Computed values

| Compound | Space group | System | Theory | Remark | Result | lab value |
|---|---|---|---|---|---|---|
| Ta2O4S | C2/m | - | DFT (PBEsol) | - | bulk modulus 129 GPa | - |
| hexagonal tungstic oxide | P6/mmm | - | DFT (PBE) | - | C33 567.0 GPa; C44 58.88 GPa; Poisson's ratio (Voigt–Reuss–Hill average) 0.238; polycrystalline longitudinal sound velocity 7.244 km/s; S-wave velocity of the polycrystalline material 4.247 km/s; Debye characteristic temperature from elastic data 563.7 K | WO3 (phase not stated): Debye temperature = 380 K (1 to 55 K, calorimetric, heat capacity) |
| rock-salt rubidium iodide | Fm-3m | - | PET-OMAD-S (machine-learned potential) | - | volume per atom 48.5 Å^3/atom | volume = 49.21 Å³/atom (diffraction) |
| Al3As2B3N4 | P3m1 | same cell size and shape as Al3B3N4P2 | PBE+D3(BJ) | - | average nearest-neighbor distance ⟨dNN⟩ 1.868 Å; mean distance between the arsenic site and the 3 closest atoms 2.346 Å | - |
| PtSi8Ti6Zr | Pm | +2.25% uniaxial strain parallel to [001] | r2SCAN meta-GGA | - | distance from silicon to the furthest atom in its first coordination sphere 3.335 Å; mean transverse normal strain -0.626 % | - |
| ordered Si0.125Ge0.875 | Pmm2 | - | GFN1-xTB (tight binding) | without LO-TO splitting | highest phonon wavenumber at q = 0 (without LO–TO splitting) 310 cm⁻¹ | - |
| Au2BrF | I4_1md | - | PBE+D3(BJ) | - | electron effective mass 0.91 m₀ | - |
| HfPtS4 | P2/m | biaxially strained by -0.75% in the (100) plane | PBE+D3(BJ) | without LO-TO splitting | highest phonon wavenumber at q = 0 (without LO–TO splitting) 350 cm⁻¹ | - |